First-principles data

When In3Se4 (space group P-43m, no. 215) is calculated with PBEsol+D3(BJ), the bulk modulus is 25 GPa.

In experiments on GaTaO4 (P2/c), the band gap is 4.61 eV (powder, diffuse reflectance). We ran r2SCAN+SOC on gallium tantalate (space group Pbcn, no. 60) and found that its theoretical widest gap near the Fermi level is 3.541 eV and its theoretical gap between filled and empty levels is 3.541 eV.

When the cesium hexachloroselenate (1 1 0) surface (space group Fm-3m, no. 225) (3.6 Å slab) is calculated with optB88-vdW, the ionization potential is 6.5 eV.

We ran r2SCAN+SOC on the (110) surface of Hf2C (space group Fd-3m) (8.1 Å film) and found that its density of states within about 0.2 eV of the Fermi level is 0.883 states/eV per atom.

We ran PET-OMAD-S (machine-learned potential) on ordered TiRhAs0.25P0.75 (space group P-43m, no. 215) and found that its formation energy is -1.0 eV per atom.

We ran r2SCAN+D3(BJ) on an As atom occupying a Te lattice site (As(Te)) (site 1 of 4) in Hf3S2Te4 (space group P3m1, no. 156) (substitution level 1/16) and found that its substitution energy is 0.8 eV.

When the SrCuGaN (1 0 0) surface (space group P4/nmm, no. 129) (7.5 Å slab) is calculated with DFT-PBEsol, the work function is 2.8 eV.

We ran MS0 on Sr2IrPt3Al4 (space group P-4m2, no. 115) and found that its density of states within about 0.4 eV of the Fermi level is 0.445 states/eV per atom.